DFT results

Within Stillinger-Weber (force field), wurtzite CdSe (under biaxial strain of +2% in the (10-10) plane) (remark: without LO-TO splitting) is found to have a highest optical phonon frequency at Γ of 254 1/cm.
GaSc2AlN4 [Pmmm] was studied in DFT-PBEsol, where its hole effective mass (harmonic mean over directions) equals 0.285 m_e, its Voigt–Reuss–Hill shear modulus equals 156.6 GPa, its isotropic Young's modulus in the Voigt–Reuss–Hill (VRH) scheme equals 379.1 GPa, its VRH Poisson's ratio equals 0.210 and its v_L (polycrystal) equals 9.280 km/s.
Measurements on AlKSiO4 (kalsilite, P63) find a formation enthalpy of -2111.8 kJ/mol, or -3.1268 eV/atom (298 K). tetragonal AlKSiO4 [I-4, tetragonal] was studied in RPA@r2SCAN, where its heat of formation equals -3.06 eV per atom.
Within N12, tetragonal CdCaCs2P2 [P-4m2, tetragonal] is found to have an average electron effective mass of 0.20 m_e.
monoclinic SO2 [P21, monoclinic] (1.5 GPa) was studied in HSE06+D3, where its lowest ω_opt(Γ) (< 0 if imaginary) equals 66.31 1/cm.
Within PET-MAD-S 1.6 (machine-learned potential), monoclinic ordered Cd0.25Mg0.75S0.5Te0.5 [Pm, monoclinic] (under biaxial strain of -0.75% in the (001) plane) is found to have an E(ε) − E(0) of 0.760 meV atom⁻¹ and a mean in-plane stress σ_∥ (positive = tensile) of -0.601 GPa.
Within DFT-PBEsol, trigonal Au2LaSrP2 [P-3m1, trigonal] is found to have a mean atomic volume of 22.1 A^3/atom.
Within DFT-r2SCAN, monoclinic Li4SO3H4 [Pm, monoclinic] (remark: doubtful: the cell and its end members may not have kept one structure) is found to have a formation energy referenced to the Ama2 phases of LiOH and LiSH of 37.89 meV atom⁻¹.
In the lab, unstrained CaO (Fm-3m) shows a volume of 13.95 Å³/atom (298 K, diffraction). Within SevenNet-l3i5 (machine-learned potential), CaO (under biaxial strain of +0.8% in the (111) plane) is found to have a mean atomic volume of 14.4 A^3/atom.
monoclinic GaCuTeS [Cc, monoclinic] was studied in AM05, where its hole effective mass (harmonic mean over directions) equals 0.228 m_e.
LiSiNO [R3m] was studied in SevenNet-l3i5 (machine-learned potential), where its second-order elastic constant C44 equals 38.63 GPa, its VRH Poisson's ratio equals 0.254, its v_L (polycrystal) equals 8.841 km/s, its transverse acoustic velocity v_T in polycrystalline form equals 5.076 km/s and its Debye temperature from elastic constants equals 787.0 K.
Within DFT (LDA), MgCdHg2S4 [I-42m] is found to have a computed E_g (direct) of 0.532 eV.
CaZnOS [P63mc] was studied in SevenNet-0+D3(BJ) (machine-learned potential), where its lowest ω_opt(Γ) (< 0 if imaginary) equals 68.56 1/cm.
Sc3In3AlN7 [R3m] was studied in DFT-r2SCAN, where its lattice parameter along the a axis equals 3.197 Å, its c equals 54.46 Å, its volumetric mass density equals 6.245 g/cc and its mean nearest-neighbour distance equals 2.231 Å.
Within rigid-ion Morse (force field), monoclinic CoMg2Sr3O6 [C2, monoclinic] is found to have a Voigt–Reuss–Hill shear modulus of 21.77 GPa, an isotropic Young's modulus in the Voigt–Reuss–Hill (VRH) scheme of 59.76 GPa, a highest Γ-point phonon frequency of the simulation cell of 662.9 1/cm, a formation energy referenced to the P3121 phases of SrMgO2 and SrCoO2 of 0.005 meV atom⁻¹, a VRH Poisson's ratio of 0.373 and a v_L (polycrystal) of 5.110 km/s.
triclinic ordered Sr0.5Ca1.5PbSnO6 [P1, triclinic] was studied in DFT-HSE06, where its mean atomic volume equals 13.2 A^3/atom.